K2Se3 (Cmc21) was studied in QSGW with the vertex, where its bandgap Eg (QSGW + vertex) equals 2.28 eV and its minimum vertical gap Eg,dir at the vertex-corrected QSGW level equals 2.39 eV.
ZnAl2SnAs4 (I-4) was studied in QSGW with the vertex, where its bandgap Eg (QSGW + vertex) equals 1.73 eV and its minimum vertical gap Eg,dir at the vertex-corrected QSGW level equals 1.73 eV.
Within QSGW with the vertex, orthorhombic LiZnInN2 (I212121) is found to have a bandgap Eg (QSGW + vertex) of 1.53 eV and a minimum vertical gap Eg,dir at the vertex-corrected QSGW level of 1.53 eV.
rhombohedral SiAs (R3m) was studied in QSGW with the vertex, where its bandgap Eg (QSGW + vertex) equals 1.17 eV and its minimum vertical gap Eg,dir at the vertex-corrected QSGW level equals 2.60 eV. Measurements on SiAs (C2/m) find a band gap of 1.45 eV (powder, diffuse reflectance).